Calculated properties

[MACE-MPA-0 (machine-learned potential)] HfSnS₄ (Imma): shear modulus (Hill average) = 23.74 GPa, Young's modulus (Hill average) = 60.03 GPa
[MACE-MPA-0+D3(BJ) (machine-learned potential)] ordered Sn₀.₅Si₀.₅O₂ (Cc): shear modulus (Hill average) = 9.86 GPa, Young's modulus (Hill average) = 20.30 GPa, Poisson's ratio (Hill average) = 0.029, longitudinal speed of sound in a polycrystal = 2.531 km/s, transverse speed of sound in a polycrystal = 1.763 km/s, elastic Debye temperature = 216.1 K
[PET-OMat-S (machine-learned potential)] Fe₂Co₃Ni₃ (P4̄m2): shear modulus (Hill average) = 87.04 GPa, Young's modulus (Hill average) = 224.1 GPa, elastic constant C11 = 235.8 GPa, elastic constant C12 = 135.9 GPa, elastic constant C13 = 149.8 GPa, elastic constant C33 = 238.7 GPa
[GGA-PBE] CsGeI₃ (Pm3̄m), lattice fixed to that of CsSnI₃: shear modulus (Hill average) = 6.72 GPa, Young's modulus (Hill average) = 15.91 GPa, elastic constant C11 = 18.38 GPa, elastic constant C12 = 3.40 GPa, elastic constant C44 = 6.25 GPa
[GGA-PBEsol] SnHfO₄ (P4̄2₁m): shear modulus (Hill average) = 93.87 GPa, Young's modulus (Hill average) = 244.4 GPa, elastic constant C11 = 253.2 GPa, elastic constant C12 = 177.6 GPa, elastic constant C13 = 151.8 GPa
[PBE+D3(BJ)] InP: shear modulus (Hill average) = 31.78 GPa, Young's modulus (Hill average) = 82.03 GPa, elastic constant C11 = 92.48 GPa, elastic constant C12 = 51.74 GPa, elastic constant C44 = 42.82 GPa; vs experiment: shear modulus 34.3 GPa (isotropic average of measured elastic constants), Young's modulus 89 GPa, C11 102.2 GPa (zinc blende, 300 K), C12 57.6 GPa (cubic ZnS structure), C44 45.6 GPa (298 K)
[PET-OMAD-S (machine-learned potential)] HfNb₂Si₃ (Cmmm): shear modulus (Hill average) = 54.54 GPa, Young's modulus (Hill average) = 146.5 GPa, Poisson's ratio (Hill average) = 0.343, longitudinal speed of sound in a polycrystal = 5.428 km/s, transverse speed of sound in a polycrystal = 2.654 km/s, elastic Debye temperature = 352.0 K
[PET-OMat-S (machine-learned potential)] L10 PdNi: shear modulus (Hill average) = 65.79 GPa, Young's modulus (Hill average) = 175.4 GPa, elastic constant C11 = 267.5 GPa, elastic constant C12 = 106.9 GPa, elastic constant C13 = 154.6 GPa, elastic constant C33 = 211.5 GPa
[GGA-PBE] LiSr₃NbO₆ (R3̄c): shear modulus (Hill average) = 46.93 GPa, Young's modulus (Hill average) = 120.2 GPa, elastic constant C11 = 164.9 GPa, elastic constant C12 = 73.98 GPa, elastic constant C13 = 42.83 GPa
[SevenNet-l3i5 (machine-learned potential)] ordered Ge₀.₁₂₅Si₀.₈₇₅C (R3m): shear modulus (Hill average) = 124.9 GPa, Young's modulus (Hill average) = 311.5 GPa, elastic constant C11 = 389.0 GPa, elastic constant C12 = 143.7 GPa, elastic constant C13 = 85.07 GPa, elastic constant C33 = 441.6 GPa
[SevenNet-0 (machine-learned potential)] anatase-type SnO₂: shear modulus (Hill average) = 39.79 GPa, Young's modulus (Hill average) = 108.7 GPa, elastic constant C11 = 247.5 GPa, elastic constant C12 = 71.65 GPa, elastic constant C13 = 105.8 GPa, elastic constant C33 = 165.8 GPa; vs experiment: SnO2 (P42/mnm): shear modulus 101 GPa (single crystal, Voigt-Reuss-Hill average of ultrasonic elastic constants), Young's modulus 263 GPa (298 K)
[SevenNet-l3i5 (machine-learned potential)] chalcopyrite CdSnAs₂: shear modulus (Hill average) = 16.24 GPa, Young's modulus (Hill average) = 43.78 GPa, elastic constant C11 = 64.73 GPa, elastic constant C12 = 40.71 GPa, elastic constant C13 = 39.55 GPa, elastic constant C33 = 62.53 GPa; vs experiment: Young's modulus 75.3 GPa